[rigid-ion Morse (force field)] GeO₈SiZr₂ in I4̄, -1% isotropic strain within the (100) plane: V/N = 10 Å^3/atom
[PBE+D3(BJ)] NbW3S2Se6 in Pm: average distance from the Nb site to its 6 nearest neighbors = 2.563 Å
[MACE-MPA-0 (machine-learned potential)] MnFe2Ni9 in Cmmm: B0 = 204 GPa
[DFT-r2SCAN] cubic Na₃PSe₄ in I4̄3m: lowest optical-branch frequency at the BZ center (negative for an imaginary mode) = 69.75 cm-1
[PBE+D3(BJ)] CuO₈Sn₇ in I4mm: mean density of states in a window of roughly ±0.4 eV centred on EF = 0.138 states/eV per atom
[rev-vdW-DF2] B₂NP in P6̄m2: lattice constant a = 2.923 Å, c-axis lattice parameter = 6.675 Å, crystal density = 2.239 g/cc, nearest-neighbor distance averaged over all atoms = 1.688 Å
[DFT-PBEsol] Au₂CNa₄Te in Amm2: V/N = 24 Å^3/atom
[GFN1-xTB (tight binding)] anatase (O₂Ti), +2% isotropic strain within the (001) plane: elastic strain energy = 5.226 meV atom⁻¹, average in-plane stress (tensile positive) = 4.080 GPa
[rev-vdW-DF2] GeNb₃Pt₃Si₂Sn in Pm: V/N = 17 Å^3/atom
[DFT-PBE] rock-salt BrRb (remark: without LO-TO splitting): top zone-centre optical mode = 76 cm-1 [measured: BrRb (Fm-3m): highest zone-centre phonon = 88 cm⁻¹ (film, far-infrared transmission)]
[DFT-PBEsol] ζ′-Au₅Sn: V/N = 18 Å^3/atom [measured: volume = 17.88 Å³/atom (diffraction)]
[PBE+D3(BJ)] HgMgSe₂ in R3m, under an applied pressure of 4.5 GPa (remark: doubtful: the cell isn't fully relaxed): harmonic mean of the directional hole effective masses = 0.147 mₑ
[DFT (LDA)] AlAs₂LiPb in Pmmm: mean density of states in a window of roughly ±0.2 eV centred on EF = 0.464 states/eV per atom
[DFT (LDA)] MnTe₂ in P6₃/mmc: mean density of states in a window of roughly ±0.2 eV centred on EF = 0.589 states/eV per atom, spin polarization near EF = 65.81 %, highest spin moment of any atom = 1.366 μB [measured: MnTe2 (pyrite, Pa-3): ordered moment = 5 μB (for Mn)]
[EAM (force field)] CoCu in P6₃/mmc: C44 = 43.09 GPa, Poisson's ratio (Hill) = 0.312, speed of sound (longitudinal, polycrystalline) = 4.892 km s⁻¹, transverse sound velocity vt of the polycrystalline aggregate = 2.559 km s⁻¹, ΘD (elastic) = 377.1 K
[DFT-PBEsol] Sn3Ge6Si in R3m, -0.5% biaxial strain in the (0001) plane: mean density of states in a window of roughly ±0.2 eV centred on EF = 0.053 states/eV per atom, elastic strain energy = 0.660 meV atom⁻¹, average in-plane stress (tensile positive) = -0.685 GPa